Simulation summary

With DFT (PBEsol), we obtain for a neutral Cu interstitial in chalcopyrite CuGaS2 (I-42d) (32-atom cell) (remark: doubtful) a calculated widest gap near the Fermi level of 0.569 eV. As measured, undoped CuGaS2 (chalcopyrite, I-42d) has a band gap of 2.53 eV (298 K, direct).
Calculations on a neutral vacant lithium site in KLiAgI3 (Pmm2) (24-atom cell) with DFT (PBEsol) yield a mean outward shift of the defect site's first shell of neighbours of -0.016 Å and a largest shift of a host atom of 0.312 Å.
Calculations on the (1 0 0) HfZrCN surface (Pmn2_1) (8.1 Å film) with DFT (PBE) yield a density of states within about 0.2 eV of the Fermi level of 0.462 states/eV per atom.
Calculations on manganese pyrovanadate (C2/m) with hybrid DFT (HSE06) yield a calculated widest gap near the Fermi level of 0.955 eV, a calculated gap between filled and empty levels of 0.955 eV and a largest spin moment on one atom of 3.971 μB. Measurements on it find a band gap of 1.75 eV (beta, monoclinic thortveitite-like, powder, UV-vis diffuse reflectance). Measurements on Mn2V2O7 (alpha, triclinic, P-1) find an ordered moment of 5.19 μB (single crystal, for Mn, 4 K, single-crystal neutron diffraction refinement).
With DFT (PBE), we obtain for a neutral vacant selenium site (site 1 of 6) in Hf3ZrSe6Te2 (Pm) (24-atom cell, from the pure elements) (remark: doubtful: it includes the strain energy of another functional's geometry) a defect formation energy of 3.74 eV.
Calculations on the (10-10) Sc2CO surface (R-3m) (3.7 Å film) with DFT (PBEsol) yield a surface energy of 2.32 J/m2.
Calculations on Ti2Nb2CN3 (I4/mmm) with PET-MAD-S 1.6 (machine-learned potential) yield an energy of formation of -1.42 eV/atom.
Calculations on a neutral V-on-Hf antisite in Hf2TiVO8 (P2/m) (24-atom cell) with DFT (PBE) yield a net spin moment of the cell of 3 μB and a largest spin moment on one atom of 0.769 μB.
Calculations on a neutral vacant aluminum site (site 1 of 2) in Sc2InAl2N5 (R3m) (40-atom cell, from the pure elements) with SevenNet-l3i5+D3(BJ) (machine-learned potential) yield a defect formation energy of 6.96 eV.
Calculations on the (10-10) face of silver subfluoride (Ag2F) (P-3m1) (5.1 Å film) with DFT (PBEsol) yield a mean distance to the nearest neighbour of 2.362 Å, a distance between the film's outermost nuclei of 4.234 Å and a shortest distance between two atoms of 2.356 Å.
With DFT (PBEsol), we obtain for neutral interstitial silicon in HfPtSi (F-43m) (24-atom cell, from the pure elements) (remark: doubtful: it includes the strain energy of another functional's geometry) a defect formation energy of 2.87 eV.
Calculations on an isolated sheet of HfSn2SSe5 (Cm) (1 layer) with r2SCAN+D3(BJ) yield a calculated smallest direct gap of 1.307 eV.
With DFT (r2SCAN), we obtain for hafnium replacing titanium in TiAg3 (Pm-3m) (25% Hf) a density of states within about 0.4 eV of the Fermi level of 0.793 states/eV per atom, a spin polarisation near the Fermi level of 22.08 %, a net spin moment of the cell of 6.344 μB and a largest spin moment on one atom of 1.533 μB.
Calculations on a (111) thin film of Ni3Fe (about 8 Å thick) with DFT (PBEsol) yield a net moment of 1.23 μB/atom.
Calculations on a neutral C vacancy in Ti4CN3 (Cmmm) (32-atom cell, from the pure elements) with PET-OMAD-S (machine-learned potential) yield a defect formation energy of 1.23 eV.
With HSE06@PBE, we obtain for ordered Ge0.25Si0.75O2 (C2) a calculated widest gap near the Fermi level of 6.737 eV and a calculated gap between filled and empty levels of 6.737 eV.
With DFT (PBE), we obtain for the (11-20) Y2ScAlN4 surface (R-3m) (8.2 Å film) a surface energy of 2.07 J/m2.
With PBE+D3(BJ), we obtain for an isolated sheet of MoReS4 (Pm) (2 layers) a calculated band gap of 0.00 eV.
With DFT (r2SCAN), we obtain for the (11-20) PbMgSe2 surface (R-3m) (6.1 Å film) a mean distance to the nearest neighbour of 2.718 Å, a distance between the film's outermost nuclei of 4.287 Å and a shortest distance between two atoms of 2.572 Å.
Calculations on a (001) film of PdAl (about 7 Å thick, with Pt for the outermost Al) with RPBE yield a work function of 4.55 eV.
With DFT (PBE), we obtain for the (10-10) surface of Be2Mn (P63/mmc) (3.6 Å film) (remark: doubtful: it includes the strain energy of another functional's geometry) a surface energy of 3.49 J/m2.
Calculations on an isolated sheet of 1T-germanium diiodide (2 layers) with DFT (PBE) yield a calculated smallest direct gap of 2.227 eV. In the lab, bulk GeI2 (P-3m1) shows a band gap of 2.59 eV (optical measurement).
With PW91, we obtain for Ti3Nb3Al2C4 (P3m1) a density of states within about 0.4 eV of the Fermi level of 0.353 states/eV per atom.
With DFT (PBE), we obtain for the (010) surface of HfTiN2 (Pmmn) (8.8 Å film) a density of states within about 0.2 eV of the Fermi level of 0.445 states/eV per atom.